Formula; Symmetry; observed; Theory; Result
GdRh4Pb; F-43m; -; r2SCAN; V/N 17.5 A^3/atom
Pb2ZnWO6; R-3; -; HSE06; "calculated smallest direct band-gap energy Eg,dir 3.95 eV; density ρ 9.86 g/cm3; formation energy with respect to competing phases 85 meV per atom"
CsRbCr2Cl6; P4/mmm; -; r²SCAN+rVV10; V/N 24.6 A^3/atom
EuAuSi; I41md; -; r2SCAN; "largest local moment 6.77 Bohr magnetons; Js 0.00 T; abs(P(EF)) 0.0 %; energy by which FM order is favored over the best competing order -1.8 meV per magnetic atom"
La3Cu3Sb4; I-43d; -; r²SCAN+rVV10; enthalpy of formation -0.96 eV atom⁻¹
La2NiO4; Cmce; ordered moment 1.7 μB (for Ni, roughly, by neutron diffraction); PBE+U; "largest local moment 1.64 Bohr magnetons; Js 0.00 T; energy by which FM order is favored over the best competing order -86 meV per magnetic atom"
Li7PaO6; R3; -; r2SCAN; enthalpy of formation -2.49 eV atom⁻¹
RbTlS; P2_1/m; -; PBE; "density ρ 4.90 g/cm3; formation energy with respect to competing phases -43 meV per atom; cohesive energy (E_coh) 2.68 eV atom⁻¹"
Ba2CdSb2; Cmc2_1; -; HSE06; enthalpy of formation -1.04 eV atom⁻¹
LiGaO2; Fd-3m; LiGaO2 (Pna21): optical gap 5.6 eV (at an unstated temperature, on a sample made by ion exchange); r2SCAN; calculated smallest direct band-gap energy Eg,dir 4.87 eV
OsBe2; Fd-3m; -; PBE; "density ρ 11.90 g/cm3; cohesive energy (E_coh) 5.56 eV atom⁻¹; DOS at the Fermi level 0.50 per eV per atom"
O3-type NaCrS2; -; density 3.3 g/cm³ (caswellsilverite, calculated from cell, X-ray); r2SCAN; "density ρ 3.23 g/cm3; formation energy with respect to competing phases -106 meV per atom; cohesive energy (E_coh) 3.89 eV atom⁻¹"